Simulation summary

crystal	space group	method	volume [Å³/atom]	experimental value
Ti2CdPb	I4/mmm	PET-OMAD-S (machine-learned potential)	19	-
B1 rubidium chloride	-	DFT (PBEsol)	35	volume = 35.63 Å³/atom (diffraction)